DFT results

When a sheet of β-gallium selenide (space group P63/mmc, no. 194) (1 monolayer) is calculated with LAK, the valence band maximum below the vacuum level is 6.19 eV. Experimentally, GaSe (P-6m2) has an ionisation energy of 5.4 eV (ultraviolet photoemission in ultrahigh vacuum).
When the (100) surface plane of AlScPAs (space group Pmn21, no. 31) (8.2 Å thick film) is calculated with HSEsol (remark: doubtful: the cells may differ in a second way, such as a distortion that only some of them made, so their differences needn't come from the stated change), the valence band maximum below the vacuum level is 4.96 eV.
When a sheet of VCrBr5Cl is calculated with DFT (PBE) (remark: doubtful), the valence band maximum below the vacuum level is 5.59 eV.
When a sheet of GeTe is calculated with r2SCAN meta-GGA, the valence band maximum below the vacuum level is 4.27 eV.
We ran DFT (PBE) on a sheet of ZrMoTeO8 (space group P3m1) (1 layer) (remark: doubtful) and found that its valence band maximum below the vacuum level is 9.11 eV.
When the (11-20) surface plane of ordered Al0.5Ga0.5N (space group P3m1, no. 156) (9.5 Å thick film) is calculated with DFT (PBE), the valence band maximum below the vacuum level is 5.80 eV.
When the (100) surface plane of In3ScTe4 (space group I-42m, no. 121) (12.4 Å thick film) is calculated with DFT-LDA, the valence band maximum below the vacuum level is 5.21 eV.
When the (110) surface of antifluorite K2O (space group Fm-3m) (9.0 Å film) is calculated with r2SCAN meta-GGA, the valence band maximum below the vacuum level is 2.47 eV.
When the (100) surface plane of ordered Ge0.5Si0.5O2 (space group P-421m, no. 113) (8.6 Å thick film) is calculated with SCAN, the valence band maximum below the vacuum level is 8.87 eV.
We ran BLYP on the (010) surface plane of M'-yttrium tantalate (5.4 Å thick film) and found that its valence band maximum below the vacuum level is 7.28 eV.
When a sheet of BiSb3Se2TeS3 is calculated with DFT (PBE) (remark: doubtful), the valence band maximum below the vacuum level is 5.25 eV.
When the (11-20) surface plane of wurtzite mercury selenide (10.9 Å thick film) is calculated with DFT (PBE), the valence band maximum below the vacuum level is 5.33 eV. Measurements on HgSe (F-43m) find an ionisation energy of 5.8 eV (photoelectric threshold).
When the (10-10) surface plane of 2H-indium arsenide (15.1 Å thick film) is calculated with DFT (PBE), the valence band maximum below the vacuum level is 4.85 eV. In the lab, InAs (F-43m) shows an ionisation energy of 5.42 eV.
When the (11-20) surface plane of In3PAs2 (space group P3m1, no. 156) (8.6 Å thick film) is calculated with DFT (PBE), the valence band maximum below the vacuum level is 5.01 eV.
When the (11-20) surface plane of InBP2 (space group R3m, no. 160) (3.6 Å thick film) is calculated with DFT (PBEsol), the valence band maximum below the vacuum level is 5.40 eV.
When the (001) surface plane of ordered Rb0.5Li0.5F (space group C2/c, no. 15) (3.9 Å thick film) is calculated with DFT (PBEsol), the valence band maximum below the vacuum level is 6.08 eV.
We ran DFT (PBEsol) on the (100) surface of rutile TiO2 (space group P42/mnm) (4.6 Å film) and found that its valence band maximum below the vacuum level is 8.02 eV. Measurements on TiO2 (P42/mnm) find an ionisation energy of 7.36 eV (single crystal, (001) face, photoelectron spectroscopy).
When the (010) surface plane of AlGaLi2O4 (space group C2/m, no. 12) (5.7 Å thick film) is calculated with HSE06@PBE, the valence band maximum below the vacuum level is 7.45 eV.
We ran DFT (PBE) on the (11-20) surface of In2AlSb3 (space group P3m1) (6.8 Å film) and found that its valence band maximum below the vacuum level is 4.56 eV.
We ran HSE06@PBE on the (010) surface plane of InBiS3 (space group P21/m, no. 11) (7.7 Å thick film) and found that its valence band maximum below the vacuum level is 6.09 eV.
We ran DFT (PBE) on the (11-20) surface plane of B2NP (space group P3m1, no. 156) (7.2 Å thick film) and found that its valence band maximum below the vacuum level is 4.92 eV.
We ran PBEsol+D3 on the (10-10) surface of wurtzite ZnO (space group P63mc) (8.5 Å film) and found that its valence band maximum below the vacuum level is 5.90 eV. When it is measured, the ionisation energy is 7.82 eV ((10-10) face).
We ran DFT-LDA on a sheet of Bi2Te3 (space group R-3m) (2 layers) and found that its valence band maximum below the vacuum level is 5.18 eV. As measured, Bi2Te3 (R-3m) has an ionisation energy of 5.3 eV (photoemission threshold).
We ran HSE06@PBE on the (110) surface plane of zinc-blende Si0.5Ge0.5 (space group F-43m, no. 216) (slab thickness 6.0 Å, H-passivated) and found that its valence band maximum below the vacuum level is 5.10 eV.
We ran DFT (PBE) on V substituting for Pt (site 1 of 3) in a sheet of Pt4SSe7 (1 in 8) (remark: doubtful) and found that its valence band maximum below the vacuum level is 5.14 eV.
We ran DFT-LDA on a sheet of ScSbSe2Te (space group R3m) (1 layer) (remark: doubtful) and found that its valence band maximum below the vacuum level is 5.78 eV.
When the (010) surface plane of ordered Hf0.25Zr0.75O2 (space group Immm, no. 71) (10.4 Å thick film) is calculated with DFT (PBEsol), the valence band maximum below the vacuum level is 7.07 eV.
We ran HSE06@PBE on the (010) surface plane of ordered Ge0.5Sn0.5O2 (space group Cmmm, no. 65) (10.0 Å thick film) and found that its valence band maximum below the vacuum level is 8.54 eV.
We ran DFT-LDA on a sheet of CaCl2 (space group R-3m) (3 layers) and found that its valence band maximum below the vacuum level is 7.92 eV.
When the (100) surface plane of SnHfO4 (space group P21/m, no. 11) (11.3 Å thick film) is calculated with r2SCAN meta-GGA, the valence band maximum below the vacuum level is 7.20 eV.
When the (10-10) surface plane of ordered Mg0.5Zn0.5Se (space group P63mc, no. 186) (3.6 Å thick film) is calculated with DFT-LDA, the valence band maximum below the vacuum level is 6.20 eV.
We ran vdW-DF-C09 on the (100) surface of LaCuOSe (space group P4/nmm) (6.0 Å film) and found that its valence band maximum below the vacuum level is 3.45 eV.